We ran r2SCAN meta-GGA on LaCoAsN (space group P4/nmm) and found that its distance between the nearest arsenic and nitrogen atoms is 1.91 angstrom, its distance between the nearest cobalt and arsenic atoms is 2.28 angstrom and its distance between the nearest lanthanum and nitrogen atoms is 2.42 angstrom.
When Nb2RhPd (space group P4/mmm) is calculated with r2SCAN meta-GGA, the absorptive part of the interband relative permittivity at 0.5 eV is 45, the absorptive part of the interband relative permittivity at 0.75 eV is 33, the absorptive part of the interband relative permittivity at 1 eV is 32, the absorptive part of the interband relative permittivity at 1.25 eV is 38, the absorptive part of the interband relative permittivity at 1.5 eV is 46 and the absorptive part of the interband relative permittivity at 2 eV is 29.
When C6H18FeHgN4Sb2Se5 (space group P-1) is calculated with r2SCAN+rVV10, the net magnetic moment μ is 0.0 μB per atom.
When B8S16 (space group P2_1/c) is calculated with r2SCAN+rVV10, the average atomic basin volume of boron from Bader analysis is 4.4 Å³ and the average atomic basin volume of sulfur from Bader analysis is 28.8 Å³.
We ran r2SCAN meta-GGA on LaIr2Si (space group I4_1/amd) and found that its worst-axis resistivity scaling figure of merit ρ0 × λ is 46.4 ×10⁻¹⁶ Ω m².
We ran HSE06 hybrid DFT on Sr6Co5O15 (space group C2) and found that its theoretical band gap Eg is 2.4 eV.
We ran r2SCAN meta-GGA on SrIr2Zn2 (space group I4/mmm) and found that its E_form is -0.3 eV/atom.
We ran r2SCAN meta-GGA on Ti2NiIr (space group Fmmm) and found that its average volume per atom is 14 Å^3/atom.
When Ta10Ge6B (space group P-31m) is calculated with r2SCAN meta-GGA, the unscreened Drude ħω_p is 3.18 eV, the energy of the lowest plasmon mode is 20.82 eV, the solar absorptivity of the opaque material is 43 %, the daylight transmittance of a 10 nm film is 21 %, the hyperbolic window width is 0.00 eV and the mean interband ε″ (800–2500 nm) is 43.
In experiments on KNiAsO4 (R-3), the ordered moment is 1.8 μB (for Ni, neutron powder diffraction). We ran r2SCAN+U on KNiAsO4 (space group R-3) and found that its highest spin moment in any atom-centred sphere is 1.71 μ_B.
We ran r2SCAN meta-GGA on YCoGa4 (space group Pmma) and found that its E_form is -0.5 eV/atom.
When SmMgTl (space group P-62m) is calculated with r2SCAN meta-GGA, the worst-axis resistivity scaling figure of merit ρ0 × λ is 221 ×10⁻¹⁶ Ω m².